- Au4 Cr1 (C2/m, #12): GGA-PBEsol DOS within ~0.4 eV of E_F 0.482 states/eV per atom, largest atomic spin magnetic moment 3.546 μB [experiment: Au4 Cr1 (Au4X structure, I4/m): ordered moment = 3.2 μB (for Cr, literature magnetic measurement)]
- Ir2 Rh1 S6 Te3 (C2/m, #12): HISS DOS within ~0.4 eV of E_F 0.220 states/eV per atom
- Ir1 O8 Pt2 Ru1 (Immm, #71): LDA DOS within ~0.4 eV of E_F 0.563 states/eV per atom, spin polarisation in the vicinity of the Fermi level 1.59 %, largest atomic spin magnetic moment 0.143 μB
- Hf6 Se1 Te3 (Amm2, #38): r2SCAN+D3(BJ) DOS within ~0.4 eV of E_F 0.436 states/eV per atom, Γ-point frequency of the computational cell's topmost phonon branch 193.2 cm-1, Hf3Te2–Hf3Se2 mixing energy (I4/mmm endmembers as reference) 9.313 meV/atom
- Au2 Ba1 Ca1 Zn2 (C2/m, #12): HSE DOS within ~0.4 eV of E_F 0.508 states/eV per atom
- Nb1 Zn3 Zr2 (P4/mmm, #123): GGA-PBEsol DOS within ~0.4 eV of E_F 0.633 states/eV per atom, Γ-point frequency of the computational cell's topmost phonon branch 233.5 cm-1
- Ge4 Si3 Sn5 (Cm, #8): GGA-PBEsol DOS within ~0.4 eV of E_F 0.188 states/eV per atom, VRH shear modulus G 29.61 GPa, Hill Young's modulus E_H 75.63 GPa, polycrystalline Poisson's ratio ν (Hill average) 0.277, empirically predicted hardness H_V 4.471 GPa, longitudinal acoustic velocity (polycrystalline average) 4.371 km s⁻¹
- Al3 Ga1 Lu1 Ti2 (Fmm2, #42): HSE DOS within ~0.4 eV of E_F 0.609 states/eV per atom, Γ-point frequency of the computational cell's topmost phonon branch 379.5 cm-1, LuTi2Ga4–LuTi2Al4 mixing energy (I4/mmm endmembers as reference) -2.564 meV/atom